Within PBEsol, ordered AlP$_{0.4}$As$_{0.6}$ (R3m, no. 160) is found to have a low-frequency dielectric constant of 11.1.

Measurements on unstrained Fe0.75Pt0.25 (Pm-3m) find a saturation moment per atom of 2.15 μB. L12 Fe3Pt (Pm-3m) (+1.5% biaxial strain in the (111) plane) was studied in PBEsol, where its magnetization M equals 2.07 μB/atom.

Within PBEsol, Ba$_2$SrO$_3$ (Immm, no. 71) (uniaxially strained by +3% along [010], zero transverse strain) (remark: without LO-TO splitting) is found to have a highest phonon wavenumber at q = 0 (without LO–TO splitting) of 325 cm-1.

ordered K$_{0.5}$Rb$_{0.5}$MgSb (P4mm, no. 99) was studied in r2SCAN+D3(BJ), where its atomic volume equals 32.2 Å³/atom.